Calculated properties

Task: estimate the PBEsol+SOC result for PtTe2 (space group P-3m1).
Answer: Drude plasma frequency 4.5 eV, RMS Fermi speed 0.64 ×10⁶ m/s, logarithmic moment ω_ln of the Eliashberg function 12 meV, λ-weighted rms phonon frequency √⟨ω²⟩ 14 meV, λ⟨(ħω)²⟩ 69 meV² and phonon energy ħω where cumulative λ(ω) reaches λ/2 14 meV
Measurements on it find a plasma energy of 3.43 eV (in the basal plane, at 10 K, from infrared reflectivity, on a single crystal).

Q: What does r2SCAN give for Sc2RuIn (space group P4/mmm)?
A: The Drude plasma frequency is 4.3 eV, the RMS Fermi speed is 0.68 ×10⁶ m/s, the sum of the spin-up and spin-down DOS at the Fermi energy is 0.30 per eV per atom, the electron-phonon interaction constant λ_el-ph is 0.21, the transport EPC parameter is 0.22 and the phonon energy at which the cumulative transport electron-phonon coupling reaches half its total is 13 meV.